DFT results

Al₂RhTi [I4/mmm] by DFT (LDA) => DOS within ~0.2 eV of EF 0.990 states/eV per atom, mean magnitude of the group velocity on the Fermi surface 2.038 10⁵ m/s, spin polarization near the Fermi level 69.83 %, highest spin moment of any atom 0.954 Bohr magnetons
As₂GaIn₂Sb [P-3m1], -1.6% biaxial strain parallel to (0001) by DFT-PBE => a-axis length 3.933 Å, lattice parameter c 10.62 Å, ρ_calc 6.662 g/cm³, mean nearest-neighbour distance 2.822 Å, shortest Ga–X distance (X in the first shell) 2.724 Å, distance from Ga to its farthest first-shell neighbor 2.724 Å
Br₅CsFPdRb [Imm2] by HSE06@PBE => computed band gap 1.59 eV
OP₂SiTi [Cc] by SevenNet-0 (machine-learned potential) => incompressibility 32 GPa
AlLaO₆PbTi [F-43m] by DFT (r2SCAN) => computed band gap 2.93 eV
Ge₂IrNi₃Si₂ [Pm], +3% biaxial strain parallel to (001) by MACE-MPA-0 (machine-learned potential) => cell volume per atom 13.9 Å3/atom
GeI₃K [R3m], constrained to the TlGeI₃ lattice by DFT (r2SCAN) => computed minimum direct band gap 1.173 eV
N₄Zr₃ [I-43d] by DFT-PBEsol => cell volume per atom 15.6 Å3/atom
HfSc₃ [P-6m2] by DFT (LDA) => θD^el 306.6 K
Ir2PtCoSi4 [Pm] by DFT-PBE => average distance from the Co site to its 10 nearest neighbors 2.600 Å
ordered ZnS₀.₈₇₅Te₀.₁₂₅ [P3m1], uniaxial [11-20] strain of +2.4% by Stillinger-Weber (force field) => cell volume per atom 21.3 Å3/atom
CdMn₃Te₄ [P-3m1], at 6 GPa by optB86b-vdW => total magnetic moment per atom 0.56 Bohr magnetons per atom
YHF2 [P4/mmm] by DFT (LDA) => ΔEf -2.96 eV per atom
IrPtSi [F-43m] by PET-OMat-S (machine-learned potential) => Hill-averaged shear modulus GH 84.64 GPa, VRH Young's modulus 225.5 GPa, elastic tensor component C11 453.8 GPa, elastic tensor component C12 109.1 GPa, elastic tensor component C44 50.28 GPa, Poisson's ratio (Hill) 0.332
P-Cu₂S₄W, -1.5% biaxial strain parallel to (001) by PBE+D3(BJ) => strain along the (001) plane normal 0.898 %
ZrHf2O6 [C222] by mBJ => computed band gap 6.38 eV
hexagonal MnO₃Sc by DFT (r2SCAN) => total magnetic moment per atom 0.00 Bohr magnetons per atom
L10 FePd, ferromagnetic by DFT-PBE => DOS within ~0.4 eV of EF 0.714 states/eV per atom, spin polarization near the Fermi level -58.22 %, highest spin moment of any atom 2.872 Bohr magnetons; vs observed: FePd (P4/mmm): ordered moment = 3.01 μB (for Fe, extrapolated from room temperature to 0 K, by neutron diffraction)
Ge₂NiPd₂Ru [P-6m2] by optB86b-vdW => DOS within ~0.2 eV of EF 0.557 states/eV per atom
GaP [P-6m2] by MS2 => DOS within ~0.2 eV of EF 0.344 states/eV per atom, ΔE relative to R-3m 421.6 meV atom⁻¹
Fe [Fm-3m] by DFT-PBEsol (remark: doubtful) => DOS within ~0.2 eV of EF 1.630 states/eV per atom, mean magnitude of the group velocity on the Fermi surface 3.721 10⁵ m/s, Hill-averaged shear modulus GH 188.6 GPa, VRH Young's modulus 472.1 GPa, elastic tensor component C11 470.2 GPa, elastic tensor component C12 240.7 GPa; vs observed: Fe (Im-3m): shear modulus = 82 GPa (polycrystal, electrolytic), Young's modulus = 207 GPa (ingot iron)
CrN₄Nb₂Zr [Cm] by MACE-MPA-0 (machine-learned potential) => lowest Γ-point phonon frequency excluding acoustic modes (imaginary reported as negative) 105.8 1/cm
ordered W₀.₅Mo₀.₅Se₀.₇₅Te₁.₂₅ [Pm], -0.75% biaxial strain parallel to (001) by r2SCAN+rVV10 => DOS within ~0.4 eV of EF 0.244 states/eV per atom
PdSeTe [C2/m] by DFT-PBE => DOS within ~0.2 eV of EF 0.460 states/eV per atom